HSE06@PBE predicts that an atomically thin sheet of 1T-SnSSe (thickness 1 layer) has a theoretical band gap of 1.60 eV. Experimentally, SnSSe (alloy, P-3m1) has a band gap of 1.59 eV (nanostructure, diffuse reflectance).
DFT-HSE06 gives a sheet of Sn3GeS2Se6 a theoretical band gap of 1.16 eV.
DFT-PBE predicts that the (11-20) surface of Li2ZnSi3 (space group P3m1) (8.1 Å film) has a theoretical band gap of 0.00 eV.
HSE06@PBE gives In2Ga2SSe3 (space group Cm, #8) a theoretical band gap of 1.35 eV.
DFT-HSE06 predicts that Cs2SnGeBr6 (space group P4/mmm, #123) has a theoretical band gap of 0.29 eV. When Cs2SnGeBr6 (alloy, Pm-3m) is measured, the band gap is 1.9 eV (diffuse reflectance).
HSE06@PBE predicts that MgCdS2 (space group Cm, #8) has a theoretical band gap of 2.97 eV.
HSE03 predicts that an atomically thin sheet of BiSb7Te12 (space group R3m, #160) (thickness 1 layer) has a theoretical band gap of 0.98 eV.
DFT (LDA) gives the hexagonal close-packed titanium(10-10) surface (slab thickness = 5.0 Å) a theoretical band gap of 0.00 eV. Measurements on bulk Ti (P63/mmc) find a band gap of 0 eV (a metal, no gap).